First-principles data

| Compound | Symmetry | Case | Method | Remark | Calculated band gap [eV] | expt. |
|---|---|---|---|---|---|---|
| Mg2BiSbO6 | R-3, no. 148 | - | HISS | - | 4.88 | - |
| CsRb2TaSe4 | I-42m | - | DFT-PBEsol | - | 2.04 | - |
| Ag2HgGeS2Se2 | Fmm2, no. 42 | - | AM05 | - | 0.00 | - |
| Cs3Ag2I | P4/mmm, no. 123 | - | DFT-HSE06 | - | 0.47 | - |
| RbAsS2 | Cc, no. 9 | - | SCAN+rVV10 | - | 2.15 | - |
| CaPtSiGe2 | I4mm | +1.2% biaxial strain in the (110) plane | PBEsol+SOC | - | 0.00 | - |
| Cs2VI3F | Immm | +3% uniaxial strain along [010] | MS1 | - | 1.23 | - |
| BaSiO3 | R-3m, no. 166 | - | DFT-HSE06 | - | 5.32 | - |
| Si2Te | Cmcm, no. 63 | - | SCAN | - | 0.00 | - |
| delafossite AgInO2 | - | +1.6% biaxial strain parallel to (11-20) | PBEsol+D3(BJ) | doubtful: the gap is so narrow that the bands may be crossed or inverted | 0.11 | unstrained AgInO2 (R-3m): optical gap = 1.9 eV (optical onset) |
| LaSc2Ga3 | P4/mmm | - | r²SCAN+D3(BJ)-ATM | - | 0.00 | - |
| BaO | F-43m, no. 216 | - | mBJ | - | 4.91 | BaO (NaCl structure, Fm-3m): band gap = 3.98 eV (2 K, direct, at X) |
| AgCuSc2Se4 | I-42m, no. 121 | [001] axis strained uniaxially by +1.5% | DFT-HSE06 | - | 2.33 | - |
| KO3 | P21, no. 4 | - | DFT-HSE06 | - | 0.00 | - |
| RuRh3Al4 | P4/mmm, no. 123 | - | OFR2 | - | 0.00 | - |
| Pd3AgCu2 | P-3m1, no. 164 | [11-20], [0001] shear strain component = +1.2% | DFT-r2SCAN | - | 0.00 | - |